FeSb2 (Pnnm) | DFT-PBE (remark: doubtful) | density of states N(E) averaged over approximately E_F ± 0.4 eV 0.661 states/eV per atom | degree of spin polarisation around E_F -49.97 %
SnGeSe2 (Cm) | PET-MAD-S 1.6 (machine-learned potential) | V/N 26.0 Å³ per atom
B1 ZnS | DFT-PBE | V/N 16.6 Å³ per atom [experimental value: ZnS (8-layer polytype, P63mc): volume = 19.71 Å³/atom (diffraction)]
HfTiBC (Pmc2_1), (1,1) superlattice | PET-MAD-S 1.6 (machine-learned potential) | enthalpy of formation -0.72 eV/atom
NbS2, isolated sheet, bilayer, one layer rotated by 180°, S at the hollow site | rev-vdW-DF2 | density of states N(E) averaged over approximately E_F ± 0.2 eV 0.884 states/eV per atom | bilayer E_bind per unit area 0.432 J/m²
MgSeO (R3m) | MACE-MPA-0 (machine-learned potential) | elastic constant C44 14.03 GPa | max. Γ phonon freq. (computed cell) 551.4 cm⁻¹
Re2Mo2S2Se5Te (P3m1), (2,2) superlattice | PBE+D3(BJ) | enthalpy of formation -0.41 eV/atom
Ru2NiPtGeSi3 (Pm), (2,2) superlattice | DFT-PBE | V/N 14.1 Å³ per atom
In6PNAs4 (Pmm2), (2,2) superlattice | SevenNet-l3i5 (machine-learned potential) | V/N 26.2 Å³ per atom
CsRbCu2S4 (C2/m), (2,2) superlattice | PET-OMAD-S (machine-learned potential) | V/N 32.4 Å³ per atom
Pd2BiSn (P-6m2) | DFT-PBE | density of states N(E) averaged over approximately E_F ± 0.4 eV 0.465 states/eV per atom
CoRuO3 (R3c) | PET-OMat-S (machine-learned potential) (remark: not the ground state) | Voigt–Reuss–Hill shear modulus 55.71 GPa | aggregate Young's modulus Y (VRH) 151.5 GPa | elastic constant C11 261.4 GPa | elastic constant C12 140.1 GPa | elastic constant C13 147.7 GPa | elastic constant C33 227.7 GPa